DFT results

## β-B2O3
derived from r²SCAN and from diffusion Monte Carlo on cohesion (with LDA's fixed nodes) results
DMC atomization energy per unit volume: 0.899 eV/Å³

## orthorhombic La2Ru(001) (space group Pnma, orthorhombic)
r2SCAN results
E_surf: 0.74 J/m^2

## tetragonal Al2GeTe (space group I-42d, tetragonal)
r2SCAN results
cell volume per atom: 26.8 A^3/atom

## triclinic CeHf7O16(010) (space group P1, triclinic)
r2SCAN results
E_surf: 1.30 J/m^2

## rhombohedral BiInTe (space group R-3m, rhombohedral)
r²SCAN+rVV10 results
cell volume per atom: 35.8 A^3/atom

## trigonal Na3LaO3 (space group P-31m, trigonal)
r2SCAN results
crystal density: 3.87 g/cm³
ΔE vs. competing phases: 131 meV atom⁻¹
crystal binding energy relative to isolated atoms: 4.34 eV per atom

## Li5Zr3S8 (space group R-3m)
r2SCAN results
crystal density: 3.30 g/cm³
ΔE vs. competing phases: 16 meV atom⁻¹
crystal binding energy relative to isolated atoms: 4.76 eV per atom
DOS at EF: 0.28 per eV per atom

## rhombohedral CaAl2As2(10-17) (space group R-3m, rhombohedral)
r²SCAN+rVV10 results
E_surf: 0.92 J/m^2

## Ca3AsN (space group Pnma)
r²SCAN+rVV10 results
crystal density: 3.29 g/cm³
ΔE vs. competing phases: -139 meV atom⁻¹
crystal binding energy relative to isolated atoms: 4.23 eV per atom

## Cu2NiO3 (space group Pmmn)
r²SCAN+U results
cell volume per atom: 9.8 A^3/atom

## monoclinic AgBi3S5 (space group C2/m, monoclinic)
HSE06 results
theoretical direct band gap: 1.20 eV
crystal density: 6.57 g/cm³
ΔE vs. competing phases: -1 meV atom⁻¹
measured: band gap = 0.6 eV (polycrystal, 295 K, diffuse reflectance absorption edge), density = 6.8 g/cm³ (pycnometer)

## orthorhombic Hf2Ni3Ga5(010) (space group Cmc21, orthorhombic), spin-restricted
r2SCAN results
electron work function: 4.62 eV